Simulation summary

MoWCo8Pt2 (space group P-4m2), 1/1 superlattice by EAM (force field) -> Hill-averaged shear modulus GH 76.50 GPa, Hill Young's modulus EH 205.5 GPa, polycrystalline Poisson's ratio ν (Hill average) 0.343, longitudinal sound velocity vl (polycrystalline) 5.050 km/s, shear sound speed (polycrystalline) 2.468 km/s, θD from elastic constants 354.9 K
TiRhCu4 (space group F-43m) by r2SCAN -> Hill-averaged shear modulus GH 64.86 GPa, Hill Young's modulus EH 174.2 GPa, elastic modulus C11 292.9 GPa, elastic modulus C12 131.2 GPa, elastic modulus C44 55.97 GPa, polycrystalline Poisson's ratio ν (Hill average) 0.343
Ce2CuAgO2S2 (space group P21/m), 2 + 2 superlattice by MACE-MPA-0 (machine-learned potential) -> Hill-averaged shear modulus GH 37.30 GPa, Hill Young's modulus EH 97.47 GPa, polycrystalline Poisson's ratio ν (Hill average) 0.306, longitudinal sound velocity vl (polycrystalline) 4.503 km/s, shear sound speed (polycrystalline) 2.378 km/s, θD from elastic constants 306.4 K
CaRhGeN (space group P4/nmm) by PET-OMat-S (machine-learned potential) -> Hill-averaged shear modulus GH 45.66 GPa, Hill Young's modulus EH 119.6 GPa, elastic modulus C11 130.7 GPa, elastic modulus C12 77.78 GPa, elastic modulus C13 84.27 GPa, elastic modulus C33 213.0 GPa
NbCoSi (space group F-43m) by PET-OMat-S (machine-learned potential) -> Hill-averaged shear modulus GH 95.86 GPa, Hill Young's modulus EH 248.7 GPa, elastic modulus C11 341.8 GPa, elastic modulus C12 135.4 GPa, elastic modulus C44 91.26 GPa, polycrystalline Poisson's ratio ν (Hill average) 0.297
LaSc2Si (space group Cmcm) by PET-MAD-S 1.6 (machine-learned potential) -> Hill-averaged shear modulus GH 27.27 GPa, Hill Young's modulus EH 70.70 GPa, maximum phonon frequency at Γ (simulation cell) 229.0 1/cm, polycrystalline Poisson's ratio ν (Hill average) 0.296, longitudinal sound velocity vl (polycrystalline) 4.725 km/s, shear sound speed (polycrystalline) 2.543 km/s
LaYMgGa (space group P4mm) by PET-OMat-S (machine-learned potential) -> Hill-averaged shear modulus GH 20.81 GPa, Hill Young's modulus EH 53.63 GPa, elastic modulus C11 57.71 GPa, elastic modulus C12 39.49 GPa, elastic modulus C13 35.48 GPa, elastic modulus C33 47.77 GPa
MgNbCo2 (space group Fm-3m) by MACE-MPA-0 (machine-learned potential) -> Hill-averaged shear modulus GH 72.44 GPa, Hill Young's modulus EH 188.7 GPa, elastic modulus C11 229.6 GPa, elastic modulus C12 124.4 GPa, elastic modulus C44 89.80 GPa, polycrystalline Poisson's ratio ν (Hill average) 0.303
CoPdB2 (space group Pmc21), 1 + 1 superlattice by PET-OMat-S (machine-learned potential) -> Hill-averaged shear modulus GH 78.84 GPa, Hill Young's modulus EH 211.8 GPa, maximum phonon frequency at Γ (simulation cell) 756.5 1/cm, polycrystalline Poisson's ratio ν (Hill average) 0.344, longitudinal sound velocity vl (polycrystalline) 6.271 km/s, shear sound speed (polycrystalline) 3.061 km/s
Yb2PdPtSb2 (space group Pmn2_1), 2/2 superlattice by SevenNet-l3i5 (machine-learned potential) -> Hill-averaged shear modulus GH 25.77 GPa, Hill Young's modulus EH 69.30 GPa, polycrystalline Poisson's ratio ν (Hill average) 0.345, longitudinal sound velocity vl (polycrystalline) 3.269 km/s, shear sound speed (polycrystalline) 1.592 km/s, θD from elastic constants 183.9 K
Ag2CuNi (space group Cmm2), 2/2 superlattice by PET-OMat-S (machine-learned potential) -> Hill-averaged shear modulus GH 36.12 GPa, Hill Young's modulus EH 98.34 GPa, polycrystalline Poisson's ratio ν (Hill average) 0.361, longitudinal sound velocity vl (polycrystalline) 4.139 km/s, shear sound speed (polycrystalline) 1.930 km/s, θD from elastic constants 265.5 K
Tb2CuInC (space group P4/mmm) by SevenNet-0 (machine-learned potential) -> Hill-averaged shear modulus GH 29.35 GPa, Hill Young's modulus EH 79.04 GPa, elastic modulus C11 148.1 GPa, elastic modulus C12 48.81 GPa, elastic modulus C13 59.00 GPa, elastic modulus C33 144.1 GPa
TiTaRuNi3 (space group R3m) by MACE-MPA-0 (machine-learned potential) -> Hill-averaged shear modulus GH 83.18 GPa, Hill Young's modulus EH 220.9 GPa, elastic modulus C11 332.5 GPa, elastic modulus C12 162.7 GPa, elastic modulus C13 146.2 GPa, elastic modulus C33 351.2 GPa
WIr2Ga (space group P4/mmm) by PET-OMat-S (machine-learned potential) -> Hill-averaged shear modulus GH 114.8 GPa, Hill Young's modulus EH 299.4 GPa, elastic modulus C11 491.8 GPa, elastic modulus C12 127.0 GPa, elastic modulus C13 176.1 GPa, elastic modulus C33 356.1 GPa
Ti4Cu3Ni3 (space group Cmme), 2 + 2 superlattice by EAM (force field) (remark: doubtful: it relaxed to a cell whose proportions differ from the given one's by over 8%) -> Hill-averaged shear modulus GH 35.29 GPa, Hill Young's modulus EH 96.36 GPa, polycrystalline Poisson's ratio ν (Hill average) 0.365, longitudinal sound velocity vl (polycrystalline) 4.987 km/s, shear sound speed (polycrystalline) 2.297 km/s, θD from elastic constants 320.8 K
tetragonal GeO2 by PBEsol -> Hill-averaged shear modulus GH 133.4 GPa, Hill Young's modulus EH 335.4 GPa, elastic modulus C11 296.0 GPa, elastic modulus C13 166.9 GPa, elastic modulus C33 533.4 GPa, elastic modulus C44 142.2 GPa [measured: shear modulus 150.8 GPa (rutile structure, 298 K, isotropic average), Young's modulus 378 GPa (tetragonal, isotropic average), C11 337.2 GPa (rutile structure, 298 K), C13 187.4 GPa (single crystal, ultrasonics), C33 599.4 GPa (single crystal, ultrasonics), C44 161.5 GPa (single crystal, ultrasonics)]
Rh4CuAl3 (space group Pmmm) by MACE-MPA-0 (machine-learned potential) -> Hill-averaged shear modulus GH 99.95 GPa, Hill Young's modulus EH 255.8 GPa, polycrystalline Poisson's ratio ν (Hill average) 0.279, longitudinal sound velocity vl (polycrystalline) 6.163 km/s, shear sound speed (polycrystalline) 3.410 km/s, θD from elastic constants 475.9 K
Co2Al2SiGe (space group P4mm), 1/1 superlattice by PET-OMat-S (machine-learned potential) -> Hill-averaged shear modulus GH 68.82 GPa, Hill Young's modulus EH 176.6 GPa, maximum phonon frequency at Γ (simulation cell) 402.0 1/cm, polycrystalline Poisson's ratio ν (Hill average) 0.283, longitudinal sound velocity vl (polycrystalline) 6.456 km/s, shear sound speed (polycrystalline) 3.553 km/s
Cr8InGa (space group P4/m), 1/1 superlattice by PET-OMat-S (machine-learned potential) (remark: not the ground state) -> Hill-averaged shear modulus GH 81.43 GPa, Hill Young's modulus EH 213.8 GPa, polycrystalline Poisson's ratio ν (Hill average) 0.312, longitudinal sound velocity vl (polycrystalline) 6.159 km/s, shear sound speed (polycrystalline) 3.216 km/s, θD from elastic constants 459.6 K
Rh2PtTi4 (space group R-3m) by PET-OMat-S (machine-learned potential) -> Hill-averaged shear modulus GH 27.66 GPa, Hill Young's modulus EH 78.42 GPa, elastic modulus C11 233.6 GPa, elastic modulus C12 146.3 GPa, elastic modulus C13 116.6 GPa, elastic modulus C33 208.8 GPa
Co4CuAg (space group P4/mmm), 1 + 1 superlattice by EAM (force field) -> Hill-averaged shear modulus GH 51.85 GPa, Hill Young's modulus EH 138.6 GPa, polycrystalline Poisson's ratio ν (Hill average) 0.337, longitudinal sound velocity vl (polycrystalline) 4.812 km/s, shear sound speed (polycrystalline) 2.387 km/s, θD from elastic constants 344.8 K
Ca2SnPbAsP (space group P4mm), 1 + 1 superlattice by PET-OMAD-S (machine-learned potential) -> Hill-averaged shear modulus GH 22.86 GPa, Hill Young's modulus EH 58.01 GPa, elastic modulus C11 69.48 GPa, elastic modulus C12 45.94 GPa, elastic modulus C13 16.74 GPa, elastic modulus C33 80.54 GPa
Mo3Rh (space group Pm-3n) by PET-MAD-S 1.6 (machine-learned potential) -> Hill-averaged shear modulus GH 96.44 GPa, Hill Young's modulus EH 250.3 GPa, elastic modulus C11 393.4 GPa, elastic modulus C12 112.6 GPa, elastic modulus C44 74.69 GPa, maximum phonon frequency at Γ (simulation cell) 214.9 1/cm
rocksalt PbSe by r2SCAN+rVV10 -> Hill-averaged shear modulus GH 30.54 GPa, Hill Young's modulus EH 77.17 GPa, elastic modulus C11 138.4 GPa, elastic modulus C12 12.34 GPa, elastic modulus C44 17.92 GPa, polycrystalline Poisson's ratio ν (Hill average) 0.263 [measured: shear modulus 25.4 GPa, Young's modulus 64.3 GPa (polycrystal, PECS sintered, resonant ultrasound spectroscopy), C11 117.8 GPa (cubic, single crystal, 298 K), C12 19.3 GPa (rock salt, 298 K), C44 16 GPa (cubic), Poisson's ratio 0.28]
Mn3Fe3Co2 (space group Pmm2), 1/1 superlattice by MEAM (force field) -> Hill-averaged shear modulus GH 52.47 GPa, Hill Young's modulus EH 143.4 GPa, maximum phonon frequency at Γ (simulation cell) 278.2 1/cm, polycrystalline Poisson's ratio ν (Hill average) 0.366, longitudinal sound velocity vl (polycrystalline) 5.575 km/s, shear sound speed (polycrystalline) 2.563 km/s
Cs3RbSn4Sb4 (space group Cm) by MACE-MPA-0 (machine-learned potential) -> Hill-averaged shear modulus GH 9.87 GPa, Hill Young's modulus EH 25.07 GPa, maximum phonon frequency at Γ (simulation cell) 141.3 1/cm, polycrystalline Poisson's ratio ν (Hill average) 0.270, longitudinal sound velocity vl (polycrystalline) 2.526 km/s, shear sound speed (polycrystalline) 1.419 km/s
BaPtGaSnGe (space group Aem2), 1/1 superlattice by MACE-MPA-0 (machine-learned potential) -> Hill-averaged shear modulus GH 30.20 GPa, Hill Young's modulus EH 78.10 GPa, polycrystalline Poisson's ratio ν (Hill average) 0.293, longitudinal sound velocity vl (polycrystalline) 3.549 km/s, shear sound speed (polycrystalline) 1.920 km/s, θD from elastic constants 221.0 K
VCuIn (space group P4/nmm) by PET-OMat-S (machine-learned potential) -> Hill-averaged shear modulus GH 55.81 GPa, Hill Young's modulus EH 144.0 GPa, elastic modulus C11 165.8 GPa, elastic modulus C12 102.7 GPa, elastic modulus C13 81.47 GPa, elastic modulus C33 168.1 GPa
Pb2CdSe3 (space group Immm) by PBEsol -> Hill-averaged shear modulus GH 25.23 GPa, Hill Young's modulus EH 66.04 GPa, maximum phonon frequency at Γ (simulation cell) 147.6 1/cm, polycrystalline Poisson's ratio ν (Hill average) 0.309, longitudinal sound velocity vl (polycrystalline) 3.374 km/s, shear sound speed (polycrystalline) 1.774 km/s
SrCaMgGa7 (space group P-4m2), 2/2 superlattice by PET-OMat-S (machine-learned potential) -> Hill-averaged shear modulus GH 24.07 GPa, Hill Young's modulus EH 61.58 GPa, elastic modulus C11 74.31 GPa, elastic modulus C12 36.03 GPa, elastic modulus C13 25.55 GPa, elastic modulus C33 95.48 GPa
HfZrFe7 (space group C2/m), 2/2 superlattice by PET-OMat-S (machine-learned potential) -> Hill-averaged shear modulus GH 48.97 GPa, Hill Young's modulus EH 132.3 GPa, polycrystalline Poisson's ratio ν (Hill average) 0.351, longitudinal sound velocity vl (polycrystalline) 4.853 km/s, shear sound speed (polycrystalline) 2.324 km/s, θD from elastic constants 327.2 K
FeCo4Pd3 (space group I4/mmm) by MACE-MPA-0 (machine-learned potential) -> Hill-averaged shear modulus GH 82.01 GPa, Hill Young's modulus EH 213.7 GPa, elastic modulus C11 238.8 GPa, elastic modulus C12 138.5 GPa, elastic modulus C13 149.2 GPa, elastic modulus C33 282.0 GPa